r²SCAN gives BeS (space group P42/mnm) a calculated band gap of 3.8 eV. Experiment gives BeS (F-43m) a band gap of 5.5 eV. PBEsol+DMFT gives HfRh3 (space group No. 166) a largest lasting moment of a d shell in the paramagnet of 0.070 μB, a largest instantaneous moment of a d shell of 1.250 μB and a mass enhancement of the quasiparticles of 1.121. GGA-PBEsol gives CsHSe (space group No. 11) a volume of 32 Å³/atom. GGA-PBEsol predicts that lutetium orthotantalate (space group No. 88) (remark: without LO-TO splitting) has a highest zone-center phonon frequency of 797 cm-1. HSE06+D3 predicts that S (space group Cmcm) (at 4 GPa) has a longest distance from S to its first shell of neighbours of 1.854 Å and a change in volume of -20.64 %. MS-PBEl predicts that β1-Cu3Al (+1.5% [111] uniaxial strain, lateral dimensions fixed) has a density of states within about 0.2 eV of the Fermi level of 0.264 states/eV per atom, a mean Fermi velocity of 11.88 10⁵ m/s, an energy relative to the unstrained cell of 1.358 meV/atom and a uniaxial stress, positive in tension of 4.556 GPa. PET-MAD-S 1.6 (machine-learned potential) gives Al6P3As2Sb (space group P-4m2) (remark: without LO-TO splitting) a highest zone-center phonon frequency of 453 cm-1. HSE06 gives dilithium peroxide (space group No. 136) a lattice constant a of 4.772 Å, a lattice constant c of 3.411 Å, a density of 1.962 g/cm³, a mean distance to the nearest neighbour of 1.699 Å, a shortest distance from O to its first shell of neighbours of 1.489 Å and a longest distance from O to its first shell of neighbours of 1.489 Å. Experiment gives LiO (P63/mmc) a density of 2.3 g/cm³. HSE06 predicts that CuGePSe (space group No. 160) has a density of states within about 0.2 eV of the Fermi level of 0.032 states/eV per atom. PET-OMat-S (machine-learned potential) gives SnGe2C (space group R3m) (remark: without LO-TO splitting) a highest zone-center phonon frequency of 570 cm-1. rev-vdW-DF2 gives Ca2RhAl3 (space group No. 166) a formation energy of -0.5 eV/atom. MS1 gives nickel(III) fluoride (space group No. 221) (in the unit cell of TiF3) (remark: doubtful) a density of states within about 0.2 eV of the Fermi level of 0.180 states/eV per atom and a largest spin moment on one atom of 1.214 μB. AM05 gives Cs3Rb3H3Br2Cl (space group No. 8) an energy of mixing from CsRbHCl and CsRbHBr in the R3m structure of 1.054 meV/atom. rVV10 predicts that vanadium(IV) selenide (space group No. 186) has a formation energy of -0.6 eV/atom. LDA gives NaScCdCl6 (space group P3) a calculated smallest direct gap of 2.817 eV. r²SCAN predicts that aluminium monoxycarbide (space group No. 115) has a lowest optical phonon at the zone centre (negative if imaginary) of 310.1 cm⁻¹, a mean lattice thermal conductivity at 300 K of 54.19 W/(m K), a lattice thermal conductivity across the c axis at 300 K of 61.71 W/(m K) and a mean lattice thermal conductivity at 300 K with a single isotope of each element of 54.31 W/(m K). PBEsol0 predicts that Pb2AlNbO6 (space group Fm-3m) has a calculated band gap of 4.6 eV. r2SCAN+rVV10+SOC predicts that ordered Zn0.75Cd0.25 (space group No. 221) (remark: doubtful) has a mean Fermi velocity of 13.37 10⁵ m/s. SevenNet-0 (machine-learned potential) gives Y5Ga (space group No. 123) (remark: without LO-TO splitting) a highest zone-center phonon frequency of 120 cm-1. r2SCAN+SOC predicts that sodium tetraselenoantimonate (space group No. 121) has a volume of 33 Å³/atom. Measurements on Na3SbSe4 (I-43m) find a volume of 26.38 Å³/atom (diffraction). LDA predicts that ZrSnSe3Te (space group No. 156) has a formation energy of -0.8 eV/atom. r2SCAN+D3(BJ) predicts that γ-InSe (space group R3m) (-0.8% uniaxial strain along [11-20]) has a volume of 29 Å³/atom. PET-OMat-S (machine-learned potential) gives Y2IrRh (space group Fm-3m) a volume of 20 Å³/atom. AM05 predicts that SnHg4Se2Te3 (space group No. 8) has a calculated band gap of 0.0 eV.